Computed values

formula  space group  system  experimental value  method  remark  volume [Å³/atom]
La2Co  R-3m, rhombohedral  -  -  DFT (r2SCAN)  -  29.6
NbAu4  I4/mmm, tetragonal  -  -  SevenNet-l3i5 (machine-learned potential)  -  18.0
C8O4Se2  Pnnm, orthorhombic  -  volume = 15.39 Å³/atom (diffraction)  rVV10  -  14.7
VGe2  Fddd  -  -  r2SCAN-L  -  14.7
Mn3Se4  P63/m  spins alternating (0001) planes  -  DFT (PBEsol)  -  19.0
LiAsO2  P2_1/m, monoclinic  -  -  DFT-LDA  doubtful: it relaxed to a cell whose proportions differ from the given one's by over 8%  12.0
Mg4PbSiO8  P3m1, trigonal  -  -  hybrid DFT (HSE06)  -  11.5
Rb2K2AuBr2Cl  P2/m, monoclinic  -  -  hybrid DFT (HSE06)  -  39.3
CoNiCu3  Fmm2, orthorhombic  Fmm2 ordering  -  DFT (PBEsol)  -  10.9
Co2Ag3Cu3  Amm2  -  -  MACE-MPA-0 (machine-learned potential)  -  14.1
Ti4CdC2As  P-6m2  -  -  DFT (PBEsol)  -  13.8
Hf2Ir3CuSi4  P-4m2, tetragonal  -  -  OFR2  -  15.2
SnI3  R-3, rhombohedral  -  -  DFT-LDA  -  42.1
BaPdGa6  P4/mmm, tetragonal  +1% (001) biaxial strain  -  DFT (r2SCAN)  -  20.5
Sn3Pb2Si3  P3m1  -  -  MS-B86bl  -  30.9
Bi2Se3  C2/m  at 1 GPa  Bi2Se3 (R-3m) at ambient pressure: volume = 28.38 Å³/atom (diffraction)  r2SCAN+D3(BJ)  -  27.7
Fe2CoGe  F-43m, cubic  -  -  DFT (PBEsol)  -  11.3
alpha-O  -  initially C2/m  -  rVV10  -  17.3
monoclinic Y2O3  C2/m, monoclinic  -  Y2O3 (Ia-3): volume = 15.07 Å³/atom (298 K, diffraction)  PET-MAD-S 1.6+D3(BJ) (machine-learned potential)  -  13.6
TaTi3C2Ge2  Pmm2, orthorhombic  [001] axis strained uniaxially by +1.6%  -  r2SCAN-L  -  14.5
Ag7Cu3  C2/m  at 8 GPa  -  DFT (r2SCAN)  -  14.7
SrNi2Sb2  I4/mmm  -  -  DFT (PBEsol)  -  20.7
C4H10N4O2  P2_1/c, monoclinic  -  volume = 8.16 Å³/atom (173 K, diffraction)  HSE06+D3  -  8.0
MgBe3S3Se  Pmm2  -  -  PET-OMat-S (machine-learned potential)  -  17.1
Y2Pt3PdAl2  P3m1, trigonal  [0001] axis strained uniaxially by -0.5%  -  MACE-MPA-0 (machine-learned potential)  -  19.1
cubic SrSnO3  Pm-3m, cubic  +1.5% (111) biaxial strain  unstrained SrSnO3 (Pnma): volume = 13.07 Å³/atom (diffraction)  hybrid DFT (HSE06)  -  13.6
Ti2W5  C2/m  -0.8% uniaxial strain along [010]  -  PET-OMat-S (machine-learned potential)  -  16.1
MnAl  Pm-3m  +2.4% biaxial strain in the (001) plane  -  SevenNet-l3i5 (machine-learned potential)  -  13.0
orthorhombic CdP2  -  -1% (100) biaxial strain  unstrained CdP2 (Pna21): volume = 23.07 Å³/atom (diffraction)  DFT (PBEsol)  -  22.6
FeIr6Cu  P4/mmm, tetragonal  -  -  PET-OMat-S (machine-learned potential)  -  13.9
Ba2AuO2F  R-3m, rhombohedral  -  -  hybrid DFT (HSE06)  -  22.7
ordered PbMg3Se2Te1.5S0.5  Fmm2, orthorhombic  -1% (001) biaxial strain  -  DFT (r2SCAN)  -  31.0